DFT results

| Crystal | Space group | System | lab value | Functional | Remark | Result |
|---|---|---|---|---|---|---|
| La6SbPSe4 | C2/m | - | - | GGA-PBEsol | - | density of states within about 0.4 eV of the Fermi level 0.492 states/eV per atom; shear modulus (Hill average) 37.64 GPa; Young's modulus (Hill average) 96.24 GPa; Poisson's ratio (Hill average) 0.279; longitudinal speed of sound in a polycrystal 4.383 km/s; transverse speed of sound in a polycrystal 2.428 km/s |
| tetragonal WCuAl2 | P4/mmm, No. 123 | - | - | HSE | doubtful: it includes the strain energy of another functional's geometry | formation energy 0.0 eV/atom |
| rhombohedral Cu3Si2 | R-3m, No. 166 | - | - | WC | - | volume 12 Å³/atom |
| tetragonal FrInO2 | I-42d, No. 122 | - | - | HSE | - | theoretical band gap 3.1 eV |
| tetragonal HfNbZnIn | P4mm, No. 99 | - | - | DFT-LDA | - | formation energy -0.1 eV/atom |
| monoclinic BeZn4Se4Te | Cm, No. 8 | - | - | r2SCANh+SOC | - | theoretical band gap 2.4 eV |
| orthorhombic SnSi4C | Imm2, No. 44 | external pressure of 12 GPa | - | HISS | - | theoretical band gap 0.0 eV |
| cubic Mg2RuH6 | Fm-3m, No. 225 | - | - | r²SCAN | - | volume 8 Å³/atom |
| tetragonal Pt2Al3 | I4/mmm, No. 139 | - | - | r²SCAN | - | lowest optical phonon at the zone centre (negative if imaginary) 81.32 cm⁻¹ |
| rhombohedral LaScO3 | R-3, No. 148 | - | LaScO3 (Pnma): volume = 13.31 Å³/atom (diffraction) | WC | - | volume 14 Å³/atom |
| orthorhombic ordered In0.75Al0.25As0.75Sb0.25 | Pmm2, No. 25 | - | - | HSE | doubtful | hole mass (harmonic mean over directions) 0.323 m_e |
| orthorhombic CaNi2Si | Pmmn, No. 59 | lattice parameters set to BaNi2Si values | - | vdW-DF-cx | - | density of states within about 0.2 eV of the Fermi level 0.486 states/eV per atom |